Simulation summary

Q: What does MACE-MPA-0 (machine-learned potential) give for ordered SnZr0.5Ti0.5O3 in P4mm (remark: doubtful: it relaxed to a cell whose proportions differ from the given one's by over 8%; without LO-TO splitting)?
A: The ω_max(Γ) is 872 cm⁻¹.

Q: What does PBE+D3(BJ) give for MgAl2S2Se2 in R-3m ((0001) biaxial strain, ε∥ = -2.4%, ε⊥ = 0)?
A: The mean NN distance is 2.284 Å, the distance from magnesium to the closest atom in its first coordination shell is 2.525 Å and the longest Mg bond length in the first coordination shell is 2.525 Å.

Task: estimate the DFT (PBE) result for a 2D sheet of BiSbS3 (both in-plane lattice constants changed by +1.5%).
Answer: calculated Eg (direct) 1.227 eV

Q: What does DFT (PBE) give for Co2NiSi6 in P-3m1 (remark: doubtful: it includes the strain energy of another functional's geometry)?
A: The ΔHf is -0.41 eV per atom.

Task: estimate the EAM (force field) result for Co4Al3Fe in P4/mmm.
Answer: volume per atom 12.6 Å³ per atom

Task: estimate the PBE+D3(BJ) result for Bi3SbTe6 in Cm (biaxially strained by -1% in the (100) plane).
Answer: a-axis length 20.49 Å, b-axis lattice constant 4.313 Å, lattice parameter c 7.478 Å, ρ 7.667 g/cm³, mean NN distance 3.061 Å and distance from bismuth to the closest atom in its first coordination shell 3.046 Å

Q: What does MACE-MPA-0 (machine-learned potential) give for La2ScAlO6 in P4/mmm (at 4 GPa)?
A: The volume per atom is 12.0 Å³ per atom.

Task: estimate the WC result for BaCuTeF in P4/nmm.
Answer: conduction-band effective mass 0.32 mₑ

Task: estimate the LAK result for Zr2TiVSi4 in Pmm2 (12 GPa).
Answer: density of states N(E) averaged over approximately EF ± 0.2 eV 0.425 states/eV per atom

Experiment gives RhAl (Pm-3m) at ambient pressure a melting point of 2333 K (phase-diagram study by thermal analysis).
Q: What does DFT (r2SCAN) give for B2 RhAl in Pm-3m (at 12 GPa)?
A: The density of states N(E) averaged over approximately EF ± 0.2 eV is 0.215 states/eV per atom, the Fermi-surface average of vF is 6.571 10⁵ m/s and the melting temperature Tm is 3292 K.

Task: estimate the DFT (PBE) result for Ga8N5P3 in P3m1 (+3% biaxial strain in the (0001) plane).
Answer: strain perpendicular to the (0001) plane -1.588 %

Q: What does hybrid DFT (HSE06) give for TaVO5 in Pm?
A: The calculated energy band gap is 1.84 eV.

Q: What does DFT (r2SCAN) give for ordered BaHf0.5Zr0.5O3 in P4/mmm?
A: The ρ is 7.222 g/cm³, the mean NN distance is 2.265 Å, the a-axis length is 4.191 Å, the lattice parameter c is 8.383 Å and the Ba-site bond length averaged over the 12 nearest neighbours is 2.964 Å.

Q: What does SCAN give for ordered Pd2Ge0.5Si0.5 in P-6m2?
A: The density of states N(E) averaged over approximately EF ± 0.2 eV is 0.464 states/eV per atom.

Q: What does DFT (PBE) give for Zr2NbWC4 in C2/m (+2.4% uniaxial strain along [100])?
A: The density of states N(E) averaged over approximately EF ± 0.2 eV is 0.312 states/eV per atom.

Experimentally, GeTe (Fm-3m) has a volume of 27.27 Å³/atom (diffraction).
Task: estimate the PW91 result for GeTe in F-43m.
Answer: volume per atom 38.4 Å³ per atom

In experiments on unstrained HgGa2S4 (I-4), the volume is 22.21 Å³/atom (diffraction).
Q: What does CHGNet 0.3.0 (machine-learned potential) give for defect chalcopyrite HgGa2S4 (uniaxial [001] strain of +1%)?
A: The volume per atom is 23.9 Å³ per atom.

Q: What does DFT (PBE) give for Al4P3As in R3m (+4.5% shear strain between [0001] and [11-20])?
A: The mean NN distance is 2.391 Å, the distance from aluminum to the closest atom in its first coordination shell is 2.384 Å and the longest Al bond length in the first coordination shell is 2.475 Å.

Task: estimate the DFT (PBEsol) result for ordered Ge0.125Si0.875 in Cm (biaxially strained by +3.6% in the (001) plane).
Answer: total energy per atom referenced to zero strain 28.55 meV per atom and avg. in-plane stress (+ = tension) 5.930 GPa

When Ba2ZnN2 (I4/mmm) is measured, the volume is 22.51 Å³/atom (diffraction).
Task: estimate the DFT (LDA) result for Ba2ZnN2 in I4/mmm.
Answer: volume per atom 21.2 Å³ per atom

Task: estimate the DFT (r2SCAN) result for SnGe2Si3N8 in Pm (+2.4% biaxial strain in the (010) plane).
Answer: static dielectric constant ε0 9.5

Task: estimate the PET-OMat-S (machine-learned potential) result for Fe2Pt2SnSb in R3m.
Answer: volume per atom 19.6 Å³ per atom

Q: What does RPBE+D3 give for ordered SnSSe0.5Te0.5 in P3m1 ((0001) biaxial strain, ε∥ = +2%, ε⊥ = 0)?
A: The density of states N(E) averaged over approximately EF ± 0.2 eV is 0.237 states/eV per atom.

Q: What does DFT (PBE) give for CuPt-ordered In0.5Ga0.5As in R3m?
A: The softest optical mode frequency at q = 0 (negative if unstable) is 49.17 cm⁻¹.

Task: estimate the DFT (PBE) result for ordered Sr0.5Ca0.5SnO3 in P4/mmm.
Answer: Hill shear modulus 83.52 GPa, isotropic Young's modulus in the Voigt–Reuss–Hill (VRH) scheme 210.4 GPa, c11 283.3 GPa, c12 78.28 GPa and c13 76.04 GPa

Q: What does DFT (PBE) give for chalcopyrite CdGeP2 in I-42d?
A: The conduction-band effective mass is 0.08 mₑ.

Q: What does r2SCAN+rVV10 give for TaPI in P-6m2 (P-6m2 order with 30% unlike pairs)?
A: The calculated energy band gap is 0.00 eV.

Q: What does DFT (PBE) give for Li2Co12As3P4 in P-6?
A: The a-axis length is 9.065 Å and the lattice parameter c is 3.517 Å.

Task: estimate the DFT (PBE) result for Ag2CuSn in Fm-3m.
Answer: softest optical mode frequency at q = 0 (negative if unstable) 79.31 cm⁻¹

Q: What does DFT (PBE) give for V2CrB in Pnma?
A: The volume per atom is 11.0 Å³ per atom.

Task: estimate the DFT (PBEsol) result for WSi3O8 in C2.
Answer: ΔHf -2.47 eV per atom

Q: What does GFN1-xTB (tight binding) give for GeSi4C5 in I-4 (on the lattice of SnSi4C5)?
A: The reciprocal of the direction-averaged inverse hole effective mass is 0.699 mₑ.